Q: What does DFT-r2SCAN give for NiPS3 (C2/m, #12)?
A: The computed E_g^dir is 1.563 eV.
In experiments on it, the band gap is 1.6 eV (monoclinic, approximate).

Q: What does mBJ give for the magnesium cadmium zinc oxide MgCd3Zn3O7 (Cm, #8) (-1.6% [001] uniaxial strain)?
A: The computed E_g^dir is 2.032 eV.

Task: estimate the HSE03 result for Mo3WS8 (Imm2).
Answer: computed E_g^dir 1.869 eV

Task: estimate the HSE06@PBE result for α-GaPO4 (biaxially strained by +1.2% in the (0001) plane).
Answer: computed E_g^dir 6.402 eV
Experimentally, unstrained GaPO4 (P3121) has a band gap of 7.1 eV.

Task: estimate the HSE06@PBE result for Y2NF2Br (P-6m2, #187).
Answer: computed E_g^dir 4.092 eV

Q: What does DFT-PBEsol give for PbTlI2Br (P4/mmm, #123)?
A: The computed E_g^dir is 1.038 eV.

Q: What does PBE+D3(BJ) give for W2MoS3Se3 (Cm) (-1.5% biaxial strain in the (001) plane)?
A: The computed E_g^dir is 1.490 eV.

Q: What does PBE+U give for AuAlO2 (R-3m)?
A: The computed E_g^dir is 2.018 eV.

Task: estimate the DFT (LDA) result for HfZr2O6 (Immm) (at 2.5 GPa).
Answer: computed E_g^dir 3.622 eV

Q: What does HSE06@PBE give for Sn2Ge2Se3Te (Pm, #6)?
A: The computed E_g^dir is 1.105 eV.

Q: What does RPBE give for the tin oxide SnO2 (P6222, #180)?
A: The computed E_g^dir is 1.560 eV.
As measured, SnO2 (tetragonal, P42/mnm) has a band gap of 3.6 eV.

Q: What does GW (G₀W₀@PBE) give for GeTiO3 (Pm-3m, #221)?
A: The computed E_g^dir is 3.370 eV.

Q: What does DFT-PBEsol give for the hafnium titanium oxide HfTi3O8 (Cmmm, #65) (uniaxial [100] strain of +2%, laterally clamped)?
A: The computed E_g^dir is 1.941 eV.

Task: estimate the GLLB-SC result for germanane (GeH) (P-3m1, #164).
Answer: computed E_g^dir 1.545 eV

Task: estimate the DFT-PBEsol result for the sodium strontium arsenide Na5Sr2As3 (I4/mmm, #139).
Answer: computed E_g^dir 0.381 eV

Task: estimate the GW (G₀W₀@LDA) result for SnSiO4 (Cmmm, #65) (-4.5% biaxial (100) strain at constant perpendicular cell length).
Answer: computed E_g^dir 5.591 eV

Task: estimate the GW (G₀W₀@PBEsol) result for the barium scandium tantalum oxide Ba2ScTaO6 (P4/mmm, #123).
Answer: computed E_g^dir 2.780 eV
As measured, Ba2ScTaO6 (Fm-3m) has a band gap of 4.66 eV (powder, diffuse reflectance).

Task: estimate the HSE06@PBE result for SnSi3C4 (P-43m, #215).
Answer: computed E_g^dir 2.553 eV

Task: estimate the DFT-PBE result for the scandium aluminum nitride Sc3AlN4 (P4/mmm, #123) (remark: doubtful: the gap is so narrow that the bands may be crossed or inverted).
Answer: computed E_g^dir 0.097 eV

Task: estimate the DFT-r2SCAN result for Sn2Pb2S2TeSe (Pmm2, #25) (biaxially strained by +2% in the (001) plane) (remark: doubtful: the gap is so narrow that the bands may be crossed or inverted).
Answer: computed E_g^dir 0.106 eV

Q: What does HSE06@PBE give for gamma-TeO2 (uniaxial [100] strain of +2.4%, laterally clamped)?
A: The computed E_g^dir is 4.377 eV.
When unstrained TeO2 (alpha-TeO2 (paratellurite), P41212) is measured, the smallest direct gap is 3.79 eV (powder, diffuse reflectance spectroscopy).

Task: estimate the rev-vdW-DF2 result for a 2D form of BN.
Answer: computed E_g^dir 4.691 eV

Q: What does DFT-PBEsol give for CuAu-ordered AlGaN2?
A: The computed E_g^dir is 2.687 eV.

Q: What does HSE06@PBE give for thortveitite-type In2Si2O7 (-1.2% [100] uniaxial strain)?
A: The computed E_g^dir is 4.705 eV.

Task: estimate the GW (G₀W₀@PBE) result for MgScGaC2 (P-4m2).
Answer: computed E_g^dir 0.895 eV

Q: What does PBE0 give for brookite TiO2 (Pbca, #61) (+1.6% biaxial (010) strain at constant perpendicular cell length)?
A: The computed E_g^dir is 4.587 eV.
Measurements on unstrained TiO2 (brookite, Pbca) find a band gap of 3.2 eV.

Q: What does DFT (LDA) give for ZrCdO2Br2 (P4mm, #99) (P = 4 GPa)?
A: The computed E_g^dir is 1.161 eV.

Q: What does DFT-PBE give for ZrOS (P213, #198)?
A: The computed E_g^dir is 3.082 eV.

Task: estimate the B3LYP result for Al2NP (P3m1, #156).
Answer: computed E_g^dir 0.931 eV

Task: estimate the GW (G₀W₀@LDA) result for wurtzite LiCl.
Answer: computed E_g^dir 8.768 eV
Experiment gives LiCl (Fm-3m) a band gap of 9.5 eV (approximate, exciton absorption not clearly separated, optical absorption).

Task: estimate the HSE06@PBE result for SiO2 (Ima2, #46) (biaxially strained by +2.25% in the (100) plane).
Answer: computed E_g^dir 7.518 eV
Experimentally, unstrained SiO2 (P42/mnm) has an optical gap of 8.75 eV (single crystal, 290 K, optical absorption threshold).

Task: estimate the HSE06@PBE result for the gallium aluminum oxide GaAlO3 (R3c, #161) (biaxially strained by -1.6% in the (0001) plane).
Answer: computed E_g^dir 5.609 eV
In the lab, GaAlO3 (alloy, R-3c) shows a band gap of 6.45 eV (film, XPS energy-loss onset).